First-principles data

6H-ZnS (P63mc), started as P63mc (form 2); Stillinger-Weber (force field); elastic modulus C44 20.55 GPa; energy difference ΔE with respect to the wurtzite phase 0.00 meV atom⁻¹
Al₃P₂Sb (P3m1, no. 156); PET-OMAD-S (machine-learned potential); elastic modulus C44 32.34 GPa; Poisson's ratio (Hill) 0.290; estimated Vickers hardness (empirical correlation) 5.116 GPa; polycrystalline P-wave velocity 6.000 km/s; shear sound speed (polycrystalline) 3.263 km/s; Debye characteristic temperature from elastic data 381.0 K
LiCd3 (Pm-3m); GGA-PBE; elastic modulus C44 23.29 GPa; Poisson's ratio (Hill) 0.337; polycrystalline P-wave velocity 3.090 km/s; shear sound speed (polycrystalline) 1.531 km/s; Debye characteristic temperature from elastic data 188.3 K
Al₂In₅Sb₇ (R3m, no. 160); MACE-MPA-0 (machine-learned potential); elastic modulus C44 15.73 GPa
Al₃PtRu₄Ti₂ (R3m, no. 160); PET-OMat-S (machine-learned potential); elastic modulus C44 113.7 GPa; Poisson's ratio (Hill) 0.276; polycrystalline P-wave velocity 6.168 km/s; shear sound speed (polycrystalline) 3.432 km/s; Debye characteristic temperature from elastic data 470.9 K
Ba2PbZrO6 (P4/mmm); MACE-MPA-0 (machine-learned potential); elastic modulus C44 60.08 GPa; Poisson's ratio (Hill) 0.272; polycrystalline P-wave velocity 5.536 km/s; shear sound speed (polycrystalline) 3.100 km/s; Debye characteristic temperature from elastic data 408.4 K
ordered Ta₀.₅Nb₀.₅VO₅ (P4, no. 75); SevenNet-0 (machine-learned potential); elastic modulus C44 33.02 GPa; Poisson's ratio (Hill) 0.306; polycrystalline P-wave velocity 5.644 km/s; shear sound speed (polycrystalline) 2.986 km/s; Debye characteristic temperature from elastic data 412.3 K
wurtzite InSb (P63mc); GGA-PBE (remark: doubtful); elastic modulus C44 15.30 GPa; Poisson's ratio (Hill) 0.289; estimated Vickers hardness (empirical correlation) 2.706 GPa; polycrystalline P-wave velocity 3.350 km/s; shear sound speed (polycrystalline) 1.825 km/s; Debye characteristic temperature from elastic data 182.7 K; vs experimental value: InSb (F-43m): Poisson's ratio 0.298 (isotropic average of measured elastic constants), Knoop hardness 2.2 GPa, longitudinal speed of sound 3.7 km/s, transverse speed of sound 1.91 km/s (293 K), Debye temperature 202 K
face-centered cubic ruthenium metal; GGA-PBEsol; elastic modulus C44 263.1 GPa; Poisson's ratio (Hill) 0.261; polycrystalline P-wave velocity 6.953 km/s; shear sound speed (polycrystalline) 3.952 km/s; Debye characteristic temperature from elastic data 552.2 K; vs experimental value: Ru (P63/mmc): longitudinal speed of sound 6728 m/s, or 6.728 km/s (polycrystal, 293 K), Debye temperature 600 K (0 K); Ru (hcp, P63/mmc): Poisson's ratio 0.25 (298 K, annealed), transverse speed of sound 3740 m/s
NaSbSe₂ (R-3m, no. 166); SevenNet-l3i5+D3(BJ) (machine-learned potential); elastic modulus C44 22.75 GPa; Poisson's ratio (Hill) 0.290; polycrystalline P-wave velocity 3.668 km/s; shear sound speed (polycrystalline) 1.994 km/s; Debye characteristic temperature from elastic data 226.8 K
fcc Ir (Fm-3m); GGA-PBE; elastic modulus C44 257.9 GPa; Poisson's ratio (Hill) 0.237; polycrystalline P-wave velocity 5.424 km/s; shear sound speed (polycrystalline) 3.185 km/s; Debye characteristic temperature from elastic data 430.7 K; vs experimental value: C44 270 GPa (0 K), Poisson's ratio 0.26 (fcc, 293 K), longitudinal speed of sound 5.416 km/s (cubic, 0 K), transverse speed of sound 3050 m/s (fcc), Debye temperature 420 K (calorimetric, limit T to 0 K)
sphalerite-type cadmium selenide; GGA-PBE; elastic modulus C44 22.10 GPa
ordered CuGa₀.₅Al₀.₅O₂ (P-3m1, no. 164); SevenNet-l3i5+D3(BJ) (machine-learned potential); elastic modulus C44 29.78 GPa; Poisson's ratio (Hill) 0.332; polycrystalline P-wave velocity 6.718 km/s; shear sound speed (polycrystalline) 3.373 km/s; Debye characteristic temperature from elastic data 514.2 K
Ag₃Cu₃N₂ (P-4m2, no. 115); PET-OMat-S (machine-learned potential); elastic modulus C44 8.36 GPa; Poisson's ratio (Hill) 0.379; polycrystalline P-wave velocity 4.245 km/s; shear sound speed (polycrystalline) 1.876 km/s; Debye characteristic temperature from elastic data 245.2 K
ordered Cd₀.₈₇₅Hg₀.₁₂₅Se (P3m1, no. 156); Stillinger-Weber (force field); elastic modulus C44 26.91 GPa; Poisson's ratio (Hill) 0.267; polycrystalline P-wave velocity 3.909 km/s; shear sound speed (polycrystalline) 2.204 km/s; Debye characteristic temperature from elastic data 241.2 K
Ba2ZrSnO6 (P4/mmm); SevenNet-0 (machine-learned potential); elastic modulus C44 81.70 GPa; Poisson's ratio (Hill) 0.257; polycrystalline P-wave velocity 6.361 km/s; shear sound speed (polycrystalline) 3.640 km/s; Debye characteristic temperature from elastic data 487.8 K